Computed values

When HfZr₂Pt₃Ga₃ (Amm2, #38) is calculated with r²SCAN+rVV10 (remark: doubtful: it includes the strain energy of another functional's geometry), the formation energy per atom is -1.07 eV/atom. When HfPdPb (F-43m) is calculated with GGA-PBEsol (remark: doubtful: two programs disagree under PBEsol), the theoretical E_gap is 0.29 eV. We ran EAM (force field) on MoSi2-type Au₂Al ((110) biaxial strain, ε∥ = +3%, ε⊥ = 0) and found that its strain-induced change in total energy is 22.27 meV atom⁻¹ and its avg. in-plane stress (+ = tension) is 6.332 GPa. When Ag2CdSnS2Se2 (Fmm2) is calculated with HSE, the density is 5.249 g/cm³, the mean distance to the closest neighbouring atom is 2.506 Å, the unit-cell edge length a is 8.221 Å, the unit-cell edge length b is 8.419 Å, the length of lattice vector c is 12.23 Å and the mean distance between the tin site and the 4 closest atoms is 2.481 Å. When Al3AsSb2 (Imm2) is calculated with LDA, the electron band mass is 0.36 mₑ. When YGaO₂S (P4mm, #99) is calculated with HSE, the frequency of the lowest Γ-point optical mode (negative values denote imaginary frequencies) is 163.1 1/cm. When GaAl₂P₂As (P3m1, #156) ((0001) biaxial strain, ε∥ = +2.25%, ε⊥ = 0) is calculated with GFN1-xTB (tight binding), the strain-induced change in total energy is 10.28 meV atom⁻¹ and the avg. in-plane stress (+ = tension) is 3.235 GPa. When Hf3Pd (P4/mmm) is calculated with HSE, the theoretical E_gap is 0.00 eV. When Sb2O3 (P21/c) (-3.6% biaxial strain in the (010) plane) is calculated with HSE06+D3(BJ) (remark: doubtful: it relaxed to a cell whose proportions differ from the given one's by over 8%; without LO-TO splitting), the ω_max(Γ) is 712 1/cm. Measurements on unstrained Sb2O3 (Pccn) find a highest zone-centre phonon of 683.3 cm⁻¹ (powder, Raman). We ran optB88-vdW on D03 Fe₃Ge (+2.4% [111] uniaxial strain) and found that its theoretical E_gap is 0.00 eV. We ran HSE on LaCo2Ge2 (I4/mmm) and found that its cell volume per atom is 16.8 Å³/atom. When PtAg (R-3m, #166) (same cell size and shape as PtPd) is calculated with PBEsol+SOC, the density of states N(E) averaged over approximately EF ± 0.2 eV is 0.412 states/eV per atom.